Simulation summary

WHfS₃Se in #156
functional: PBE
density of states within about 0.2 eV of the Fermi level: 0.256 states/eV per atom

ZrTi₂Cr₂N₅ in #160
functional: PBE
density of states within about 0.2 eV of the Fermi level: 0.362 states/eV per atom
spin polarisation near the Fermi level: -20.81 %
largest spin moment on one atom: 2.315 μB

SnGe₂ in #58
functional: r2SCAN
density of states within about 0.2 eV of the Fermi level: 0.351 states/eV per atom

TiN, +1.5% uniaxial strain along [111]
functional: revPBE
density of states within about 0.2 eV of the Fermi level: 0.413 states/eV per atom
mean Fermi velocity: 7.133 10⁵ m/s

NaMnP in #129
functional: revPBE
density of states within about 0.2 eV of the Fermi level: 0.498 states/eV per atom
spin polarisation near the Fermi level: -33.58 %
largest spin moment on one atom: 1.407 μB
expt.: ordered moment 3.63 μB (for Mn, at 15 K, by neutron diffraction)

V₃Mn in #65, +1.2% uniaxial strain along [001]
functional: PBE+rVV10L
density of states within about 0.2 eV of the Fermi level: 0.984 states/eV per atom
energy relative to the unstrained cell: 1.129 meV/atom
uniaxial stress, positive in tension: 2.394 GPa

hexagonal VSi₂
functional: LDA
density of states within about 0.2 eV of the Fermi level: 0.571 states/eV per atom
shear modulus (Hill average): 164.5 GPa
Young's modulus (Hill average): 384.3 GPa
energy relative to the P6222 structure: 0.00 meV/atom
Poisson's ratio (Hill average): 0.168
longitudinal speed of sound in a polycrystal: 9.209 km/s
expt.: shear modulus 147.9 GPa (single crystal, Hill average of measured single-crystal elastic constants), Young's modulus 342.6 GPa (single crystal, Hill average of measured single-crystal elastic constants), Poisson's ratio 0.158 (single crystal, Hill average of measured single-crystal elastic constants), longitudinal speed of sound 8.757 km/s (ultrasonic)

RhNiAl2 in P4/mmm, -2.4% biaxial strain in the (001) plane
functional: PBEsol
density of states within about 0.2 eV of the Fermi level: 0.371 states/eV per atom
mean Fermi velocity: 5.280 10⁵ m/s
energy relative to the unstrained cell: 8.791 meV/atom
mean in-plane stress, positive in tension: -4.383 GPa